Simulation summary

We ran r2SCAN meta-GGA on RbK2Bi (Fm-3m) and found that its volume per atom is 40.9 Å3/atom.
We ran HSE06 hybrid DFT on MgPbHg2S4 (Cm, no. 8) (keeping the MgCdHg2S4 lattice) and found that its theoretical band gap is 0.91 eV.
We ran HSE06 hybrid DFT on Ba2CoGa (R3m, no. 160) and found that its DOS within ~0.2 eV of E_F is 0.870 states/eV per atom.
We ran r2SCAN meta-GGA on Ta3Nb4 (I4/mmm, no. 139) (biaxially strained by -1.5% in the (110) plane) and found that its ε_⊥ (normal to the (110) plane) is 1.765 %.
When Al5P4As (I-4m2, no. 119) is calculated with DFT (PBEsol), the m_h* (harmonic average over directions) is 0.345 m_e, the Hill shear modulus is 44.43 GPa, the VRH Young's modulus is 113.3 GPa, the elastic constant C11 is 152.5 GPa and the elastic constant C12 is 35.80 GPa.
When ZrPd3 (I4/mmm, no. 139) is calculated with BEEF-vdW, the basal-plane ρλ is 15.26 10⁻¹⁶ Ω m² and the product of resistivity and electron mean free path along the c direction is 16.98 10⁻¹⁶ Ω m².
When Ga2Al2AsBi3 (P3m1, no. 156) is calculated with DFT (PBEsol), the softest optical mode frequency at q = 0 (negative if unstable) is 26.21 cm^-1.
When Ta2InAl (I-4m2, no. 119) is calculated with r2SCAN meta-GGA, the volume per atom is 18.1 Å3/atom.
We ran HSE06 hybrid DFT on Ti2WAl3 (Cmmm) (remark: without LO-TO splitting) and found that its maximum zone-center phonon frequency (no LO-TO splitting) is 346 cm^-1.
When IrAl7 (Cmmm, no. 65) is calculated with DFT (PBEsol), the bulk modulus B_0 is 120 GPa.
We ran PET-OMat-S (machine-learned potential) on double perovskite Ba2CaWO6 (Fm-3m, no. 225) (remark: without LO-TO splitting) and found that its maximum zone-center phonon frequency (no LO-TO splitting) is 800 cm^-1. In experiments on it, the highest zone-centre phonon is 838 cm⁻¹ (powder, Raman).
We ran vdW-DF-C09 on ScAg2Zn3 (P6/mmm, no. 191) and found that its formation energy is -0.20 eV per atom.
We ran r2SCAN+SOC on 1T-CoTe2 (remark: doubtful) and found that its Fermi-surface average of v_F is 5.423 10⁵ m/s.
When GeS2 (P41212, no. 92) is calculated with r2SCAN-L, the volume per atom is 23.7 Å3/atom. As measured, GeS2 (I-42d) has a volume of 22.88 Å³/atom (diffraction).
When Ca4SnTe5 (I4/mmm) is calculated with r2SCAN meta-GGA, the unit-cell parameter a is 4.511 Å, the cell length c is 32.01 Å, the theoretical density is 4.677 g/cm³ and the average nearest-neighbor distance is 3.189 Å.
We ran DFT (PBEsol) on RbAgF2 (R-3m, no. 166) and found that its softest optical mode frequency at q = 0 (negative if unstable) is 74.35 cm^-1, its mean clamped-ion dielectric constant is 2.396, its mean long-wavelength refractive index is 1.548 and its birefringence Δn (n_e − n_o) is -0.022.